Compound  Symmetry  System  Functional  Remark  Result  lab value
Ge2SbGaTe5  #156  -3% isotropic strain within the (0001) plane  rev-vdW-DF2  -  ε_zz (z normal to the (0001) plane) 3.069 %  -
SnHfPb2O6  #107  -  PBEsol+U  -  hole effective mass (harmonic mean over directions) 0.645 mₑ  -
SnGeSb4Te8  -  sheet  HSE06  -  VBM depth below vacuum 5.0 eV  -
Cu2Ca3O4Cl2  #139  +0.5% isotropic strain within the (001) plane  MACE-MPA-0 (machine-learned potential)  -  strain-induced change in total energy 0.552 meV atom⁻¹; half-trace of the in-plane stress tensor (compression negative) 1.175 GPa  -
ordered CuIn0.5Ga0.5O2  #164  +1.2% isotropic strain within the (0001) plane  PBE  -  strain-induced change in total energy 2.222 meV atom⁻¹; half-trace of the in-plane stress tensor (compression negative) 2.404 GPa  -
CrNaSe2  #166  +3% isotropic strain within the (0001) plane  LDA  -  atomic volume 20 Å³/atom  unstrained CrNaSe2 (R-3m): volume = 20.50 Å³/atom (300 K, diffraction)
TiPt2S2Se4  -  sheet, -1% uniaxial strain along a shortest lattice vector  PBE  doubtful  EA 4.9 eV  -
Ti5HfSi6  #47  5 GPa  PBEsol  -  atomic volume 14 Å³/atom  -
In5GaN6  Cm  -1.6% uniaxial strain along [001]  LDA  -  maximum distance from N to its first-shell neighbors 2.160 angstrom; average lateral strain 0.545 %  -
SnCu2ZnO5  #156  -  rev-vdW-DF2  -  atomic volume 13 Å³/atom  -
ZrTi2SrO6  #123  -  PBEsol  -  lowest ω_opt(Γ) (< 0 if imaginary) -140.5 1/cm  -
ZrSc2N2S2  #187  -  PET-OMAD-S (machine-learned potential)  -  atomic volume 17 Å³/atom  -
Ni6CoMn  #123  -2% [001] uniaxial strain  PBEsol  -  D(E) averaged from about 0.2 eV below to about 0.2 eV above E_F 1.198 states/eV per atom; spin polarization P close to the Fermi level -60.11 %; largest local magnetic moment (spin contribution) 3.226 Bohr magnetons; strain-induced change in total energy 2.252 meV atom⁻¹; stress along the uniaxial loading direction (positive for tension) -3.465 GPa  -
ScLiS2  #156  +2% isotropic strain within the (0001) plane  SevenNet-0+D3(BJ) (machine-learned potential)  -  atomic volume 20 Å³/atom  -
ordered In0.8Al0.2N  #12  -1% isotropic strain within the (001) plane  PBE+D3  -  hole effective mass (harmonic mean over directions) 0.500 mₑ  -
ordered Ga0.25Al0.75N  #156  +1.6% [0001] uniaxial strain  PET-MAD-S 1.6+D3(BJ) (machine-learned potential)  -  strain-induced change in total energy 2.789 meV atom⁻¹; stress along the uniaxial loading direction (positive for tension) 5.384 GPa  -